orthorhombic intermetallic Y4Ni3Al [Pmm2, orthorhombic]; r²SCAN; theoretical bandgap energy 0.00 eV
trigonal tin oxide (SnO2) [P-3m1, trigonal]; HSE; theoretical bandgap energy 3.62 eV [measured: SnO2 (P42/mnm): band gap 3.47 eV (298 K)]
orthorhombic potassium nickel phosphide (K2NiP2) [Cmcm, orthorhombic]; HSE; theoretical bandgap energy 1.91 eV
Ba2Zr7O16 [R-3]; HSE; theoretical bandgap energy 5.46 eV
trigonal intermetallic CrCo6Ga5 [P-3m1, trigonal]; r²SCAN; theoretical bandgap energy 0.00 eV
trigonal yttrium scandium nitride (YSc2N3) [P-3m1, trigonal]; r²SCAN; theoretical bandgap energy 0.36 eV
ilmenite-type TlSbO3; HSE06+D3; theoretical bandgap energy 3.35 eV
orthorhombic barium scandium oxide (Ba2Sc2O5) [Ima2, orthorhombic]; DD-r2SCANH with spin-orbit coupling; theoretical bandgap energy 5.10 eV
monoclinic Tl8S3Cl2 [C2/m, monoclinic]; HSE; theoretical bandgap energy 1.12 eV
LiGaS2 [Pna21]; HSE; theoretical bandgap energy 4.25 eV [measured: band gap 4.15 eV (orthorhombic Pna21, single crystal, optical absorption)]
cubic SrGeO3 [Pm-3m, cubic]; r²SCAN; theoretical bandgap energy 0.87 eV [measured: band gap 2.7 eV (cubic perovskite)]
tetragonal calcium palladium hydride (Ca2PdH4) [I4/mmm, tetragonal], start: r²SCAN; GW (G0W0@r2SCAN); theoretical bandgap energy 0.00 eV
Cs2Te2 [Pbam]; HSE; theoretical bandgap energy 1.80 eV
hexagonal zinc telluride (ZnTe) [P63mc, hexagonal]; an optimally tuned hybrid with spin-orbit coupling; theoretical bandgap energy 2.42 eV [measured: ZnTe (phase not stated): band gap 2.26 eV (300 K, direct; zincblende and wurtzite not distinguished)]
trigonal RbGeIO6 [P312, trigonal]; HSE; theoretical bandgap energy 4.75 eV
trigonal Ba3P2S8 [P-3m1, trigonal]; HSE; theoretical bandgap energy 3.11 eV
Zn2SiO4-III [Pnma]; DD-r2SCANH with spin-orbit coupling; theoretical bandgap energy 6.62 eV [measured: Zn2SiO4 (willemite, R-3): band gap 5.4 eV]
cubic Cr4GeSe8 [F-43m, cubic]; HSE; theoretical bandgap energy 0.00 eV
trigonal zinc hafnium nitride (ZnHfN2) [P3m1, trigonal]; r2SCANh; theoretical bandgap energy 3.32 eV
tetragonal intermetallic Fe3Rh [P4/mmm, tetragonal]; r²SCAN; theoretical bandgap energy 0.00 eV
chalcopyrite-ordered GaSb0.5As0.5; G0W0 with spin-orbit coupling; theoretical bandgap energy 0.93 eV [measured: GaSb0.5As0.5 (alloy, F-43m): band gap 0.81 eV]
CsLaCdTe3 [Cmcm]; HSE; theoretical bandgap energy 2.41 eV
tetragonal barium gold sulfide (BaAu2S2) [I41/amd, tetragonal]; HSE; theoretical bandgap energy 2.59 eV [measured: band gap 2.49 eV]
orthorhombic ordered In0.5Al0.5N [Pna21, orthorhombic]; G0W0 with spin-orbit coupling; theoretical bandgap energy 3.08 eV [measured: In0.5Al0.5N (alloy, wurtzite, P63mc): optical gap 2.56 eV (film, sputtered on sapphire, degenerate n-type 10^20-10^21 cm-3, Burstein-Moss shifted)]